Simulation summary

indium monophosphide, +1.5% biaxial strain in the (111) plane by HSE06@PBE -> calculated smallest direct gap 1.080 eV; vs experiment: unstrained InP (zincblende, F-43m): band gap = 1.42 eV
rutile tin(IV) oxide [P42/mnm], +3% biaxial strain in the (001) plane, other dimensions held by AM05 -> calculated smallest direct gap 0.537 eV; vs experiment: unstrained SnO2 (P42/mnm): band gap = 3.6 eV (bulk)